{"formula": "Gd2ZrO5", "sg": "Cmcm", "case": "temperature: 300", "xc": "Boltzmann equation in PET-OMat, on a structure that the potential relaxed and DFT didn't", "remark": "without scattering by spins", "average phonon thermal conductivity at 300 K from Boltzmann transport with an ML potential [W/(m K)]": 7.49, "highest principal lattice thermal conductivity at 300 K from the Peierls–Boltzmann equation with a machine-learned force field [W/(m K)]": 9.08, "lattice thermal conductivity along the least conductive direction at 300 K (BTE, machine-learned potential) [W/(m K)]": 5.23, "ratio of κ_L along the most conductive direction to that along the least conductive at 300 K (Boltzmann transport, ML interatomic potential)": 1.74, "average lattice thermal conductivity without isotope scattering at 300 K from the Boltzmann transport equation with a machine-learned interatomic potential [W/(m K)]": 7.53, "lattice thermal conductivity along the a axis at 300 K from the Boltzmann transport equation with a machine learning interatomic potential [W/(m K)]": 9.08}
{"formula": "Ag2HgSnSe2S2", "sg": "C2", "case": "carriers: holes", "xc": "HSE06", "HSE06 hole effective mass along the lightest direction [m0]": 0.75, "largest principal hole effective mass (HSE06) [m0]": 1.04, "assured hole DOS mass m_dh calculated with the HSE06 hybrid functional [m0]": 0.80, "valence band complexity factor N_v*K* from HSE06": 0.9, "assured valence-band Fermi surface complexity factor N_v*K* from HSE06": 0.9, "minimum vertical separation between the two highest valence bands near the VBM (HSE06) [eV]": 0.07}
{"formula": "Na3As-type Na3P", "xc": "r²SCAN", "volume [Å³ per atom]": 23, "experiment": "volume 23.32 Å³/atom (165 K, diffraction)"}
{"formula": "VFe4Co", "sg": "P4/mmm", "case": "(213) surface", "xc": "r²SCAN", "surface energy [J m-2]": 2.8}
{"formula": "Be2Si2Sb3P", "sg": "C2", "xc": "r²SCAN", "E_f [eV/atom]": -0.1}
{"formula": "Zr3GeO8", "sg": "I-42m", "xc": "an optimally tuned hybrid (PBE-based, with a spin-orbit correction)", "calculated E_g,dir − E_g,fund (OT hybrid functional) [eV]": 0.19}
{"formula": "Bi2Sb2Se3", "sg": "R-3m", "xc": "Meep, on r²SCAN+D4", "wire-grid polarisation extinction ratio for 193 nm light [dB]": 6.1, "WGP transmittance at 193 nm [%]": 21}
{"formula": "RaSrTi2O6", "sg": "P4/mmm", "xc": "r²SCANh", "volume [Å³ per atom]": 12}
{"formula": "Ca3SbN", "sg": "P6_3/mmc", "case": "wavelength: 980, thickness: 1500, diameter: 30, bias: 3, gap: HSE06, bands: semilocal", "xc": "a photodiode's simulation (drift-diffusion, with HSE06's gap and AMSET on r²SCAN's bands)", "remark": "for evenly absorbed light, since the calculation absorbs none", "photodiode f_3dB [GHz]": 5.04, "saturation photocurrent density [A/cm²]": 1462.1}
{"formula": "BaAl2Ti2O8", "sg": "P-3", "xc": "Boltzmann equation in r²SCAN", "off-diagonal share of the lattice thermal conductivity at 300 K from r2SCAN Boltzmann transport [%]": 8.63, "κ_L anisotropy (max/min) at 300 K from the r²SCAN phonon BTE": 1.81, "minimum principal component of κ_ph(300 K) from the BTE at the r²SCAN level [W/(m K)]": 2.41, "average frequency-normalised phonon broadening at 300 K at the r2SCAN level [%]": 2.1, "r2SCAN direction-averaged lattice thermal conductivity κ_L at 300 K [W/(m K)]": 3.71}
{"formula": "SrZnSi", "sg": "P6_3/mmc", "xc": "r²SCAN", "volume [Å³ per atom]": 24}
{"formula": "HfGeO4", "sg": "I41/a", "xc": "Boltzmann equation in the hybrid HSE06", "proportion of lattice thermal conductivity due to interband phonon tunnelling at 300 K (Boltzmann transport, HSE06) [%]": 3.01, "ratio of κ_L along the most conductive direction to that along the least conductive at 300 K (Boltzmann transport, HSE06)": 1.43, "κ_L along the lowest-κ direction at 300 K (HSE06, BTE) [W/(m K)]": 9.59, "mean relative phonon linewidth at 300 K (HSE06) [%]": 1.1, "mean phonon thermal conductivity at 300 K from Boltzmann transport with the HSE06 hybrid functional [W/(m K)]": 12.36}
{"formula": "MgRuO4", "sg": "P2/c", "xc": "r²SCAN", "volume [Å³ per atom]": 11}
{"formula": "Ca4Bi2O9", "sg": "P-3c1", "xc": "r²SCAN+rVV10", "r2SCAN Boltzmann-transport lattice thermal conductivity κ_l along the best-conducting direction at 300 K [W/(m K)]": 6.45}
{"formula": "Rb4HfS4", "sg": "I-42m", "xc": "r²SCAN+rVV10", "mass per unit volume [g/cm3]": 2.81, "energy relative to competing phases [meV/atom]": 137, "cohesive energy of the solid [eV/atom]": 3.95}
{"formula": "Li3TmS3", "sg": "R-3", "xc": "HSE06", "remark": "4f levels left out", "calculated electronic band gap [eV]": 4.1}
{"formula": "AgZn2InTe4", "sg": "I-42m", "xc": "Slack's formula on r²SCAN+rVV10's elastic constants", "phonon thermal conductivity at T = 300 K (Slack model) [W/(m K)]": 1.4}
{"formula": "BaSn2S3", "sg": "P2_1/m", "xc": "r²SCAN+rVV10", "mass per unit volume [g/cm3]": 4.84, "energy relative to competing phases [meV/atom]": -10, "cohesive energy of the solid [eV/atom]": 4.27, "experiment": "BaSn2S3 (monoclinic): density 4.88 g/cm³ (calculated from X-ray cell)"}
{"formula": "Cs3Bi7Se12", "sg": "Cm", "xc": "r²SCAN+rVV10 with the gap of HSE06, with independent particles", "extinction coefficient κ of the film at a wavelength of 193 nm": 1.17, "index of refraction of the film at 193 nm": 0.94}
{"formula": "Cd2ZnTe3", "sg": "Cc", "case": "bands: hse06, direction: fastest, kelvin: 300, field: 100, length: 50, screening: 0.062", "xc": "ensemble Monte Carlo (on r²SCAN's valleys corrected by HSE06, with an input set by hand)", "remark": "with an input chosen by hand", "electron v_d,max [10⁷ cm/s]": 1.48, "electron drift velocity reduction from E_peak to 2E_peak [%]": 33, "v_drift (electrons, F = 100 kV/cm) [10⁷ cm/s]": 0.63, "electron ⟨v⟩ over the first 50 nm travelled at F = 100 kV/cm [10⁷ cm/s]": 3.59}
{"formula": "RuSb2O6", "sg": "P4_2/mnm", "case": "double counting: fixed, bands: r2scan, kelvin: 600", "xc": "r²SCAN+DMFT at 600 K with a fixed double counting", "sensitivity of the electrical resistivity to a factor-of-ten decrease in the assumed scattering rate [%]": 88}
{"formula": "KSnO2", "sg": "P-1", "xc": "r²SCAN+rVV10", "r2SCAN-BTE κ_l ∥ a at 300 K [W/(m K)]": 4.21, "phonon thermal conductivity along b at 300 K from r²SCAN Boltzmann transport calculations [W/(m K)]": 1.60, "lattice contribution to the c-axis thermal conductivity at 300 K from Boltzmann transport theory at the r2SCAN level [W/(m K)]": 2.13, "phonon mean free path at 50% cumulative lattice thermal conductivity at 300 K (BTE, r2SCAN) [nm]": 23.9, "isotope-pure κ_ph at T = 300 K, averaged over directions (BTE, r2SCAN) [W/(m K)]": 2.40, "Γ_4ph/Γ_total of heat-carrying phonons at 300 K (r2SCAN, BTE) [%]": 5.8}
{"formula": "epsilon-TiO", "xc": "phonons alone in r²SCAN, at 300 K", "electron λ_mfp (300 K, r2SCAN, any SOC correction applied) [nm]": 24.2, "ρ_ph(300 K) [μΩ cm]": 24.87, "experiment": "TiO (phase not stated): resistivity 170 μΩ cm"}
{"formula": "Zr3Ru", "sg": "P4/mmm", "xc": "r²SCAN", "total magnetic moment per atom [μB/atom]": 0.0}
{"formula": "Li2Tl2GeTe4", "sg": "Ibam", "case": "temperature: 600, bands: hse06, carriers: electrons, doping: 19", "xc": "r²SCAN's bands fitted to HSE06's (with spin-orbit coupling)", "SOC-included HSE06 gap of the input bands [eV]": 0.77}
{"formula": "Cu2CdSiSe4", "sg": "Pmn2_1", "xc": "r²SCAN", "r2SCAN Boltzmann-transport lattice thermal conductivity κ_l along the best-conducting direction at 300 K [W/(m K)]": 3.25}
{"formula": "LuGaO3", "sg": "P6_3cm", "xc": "r²SCAN", "DOS effective mass of electrons m_de [m0]": 0.37, "m*_DOS,h [m0]": 11.10, "minimum interband spacing to the next-higher band over near-edge electron states [eV]": 1.07, "smallest principal value of the conduction-band effective mass tensor [m0]": 0.37, "effective electron mass m_n* in the direction of largest mass [m0]": 0.41, "energy separation between the CBM and the opposite-spin conduction band edge [eV]": 0.00}
{"formula": "Zr8Al (001)", "sg": "I4/mmm", "xc": "r²SCAN", "surface energy [J m-2]": 1.6}
{"formula": "rock salt ZnO", "xc": "r²SCAN", "E_f [eV/atom]": -1.5, "experiment": "ZnO (P63mc): formation enthalpy -348.28 kJ/mol (298.15 K)"}
{"formula": "Ge2Te3", "sg": "R-3m", "case": "(0001) surface", "xc": "r²SCAN+rVV10", "surface energy [J m-2]": 0.2}
{"formula": "quadruple perovskite LaCu3Cr4O12", "xc": "Boltzmann equation in r²SCAN+U", "average frequency-normalised phonon broadening at 300 K from r2SCAN+U Boltzmann transport calculations [%]": 0.57}
{"formula": "MgVO3", "sg": "Cmcm", "case": "gap: G0W0, wavelength: 193, period: 100, width: 30, height: 150", "xc": "r²SCAN+U with the gap of VASP's G₀W₀@r²SCAN, with independent particles", "index of refraction of the film at 193 nm": 2.49, "extinction coefficient κ of the film at a wavelength of 193 nm": 0.58}